YHfCu4Al2 (space group P-6m2) by MACE-MPA-0 (machine-learned potential) => K_0 99 GPa
NaSrInF6 (space group P312) by HSE (remark: doubtful: two programs disagree under PBEsol) => computed lowest direct band-gap energy E_dir 7.842 eV
zinc blende AlAs, (111) plane strained biaxially by -1% by GFN1-xTB (tight binding) => V/N 21.4 Å³ per atom [experiment: unstrained AlAs (F-43m): volume = 22.67 Å³/atom (diffraction)]
HfZrTiSe6 (space group P312), external pressure of 0.5 GPa by rVV10 => near-Fermi-level density of states (DOS, window half-width ≈ 0.2 eV) 0.161 states/eV per atom
Cs2PuBr6 (space group P-3m1) by HISS (remark: doubtful) => electron effective mass m* 3.15 m_0
Hf2ZrMoC4 (space group Pmmm) by GGA-PBEsol => V/N 11.7 Å³ per atom
α-V2O5 (space group Pmmn) by HSE => computed lowest direct band-gap energy E_dir 3.697 eV [experiment: smallest direct gap = 2.3 eV (powder, diffuse reflectance)]
Sr2OPo (space group P4/nmm), +4.5% shear, axes [001] and [110] by r²SCAN => average distance from each atom to its closest neighbor 2.667 Å, minimum first-shell distance around Po 3.418 Å, longest Po bond length in the first coordination shell 4.124 Å
Mg2ZnS3 (space group P-3m1), using the Mg2ZnSe3 cell parameters by GW (G0W0 from HSE06) => computed lowest direct band-gap energy E_dir 3.436 eV
ordered PbGe0.5Sn0.5 (space group Pmm2) by mBEEF => near-Fermi-level density of states (DOS, window half-width ≈ 0.2 eV) 0.239 states/eV per atom
SrGe2Br6 (space group C2/m) by r2SCAN+rVV10 => V/N 31.7 Å³ per atom
TaMnS4 (space group P2/m) by r2SCAN+rVV10 => density ρ 5.037 g cm⁻³, average distance from each atom to its closest neighbor 2.406 Å, average distance from Mn to its 6 nearest neighbors 2.418 Å, average distance from Ta to its 6 nearest neighbors 2.446 Å
TiW2NbC2 (space group Pm), using the TiTa2NbC2 cell parameters by r²SCAN => resistivity ρ at 300 K 25.5 micro-ohm cm
SiO2 (space group P2_1/c), under biaxial strain of +1.5% in the (100) plane, other dimensions fixed by r²SCAN => static dielectric constant ε_0 3.8 [experiment: unstrained SiO2 (amorphous): static permittivity = 3.9 (298 K)]
CaCu2S2 (space group P-3m1) by DD-RSH-CAM => computed band-gap energy 2.93 eV
WCu4 (space group R-3m) by r²SCAN => density ρ 11.45 g cm⁻³, average distance from each atom to its closest neighbor 2.543 Å, cell parameter a 2.644 Å, unit cell dimension c 31.48 Å, ⟨d_NN⟩ (Cu site, 12-fold coordination) 2.606 Å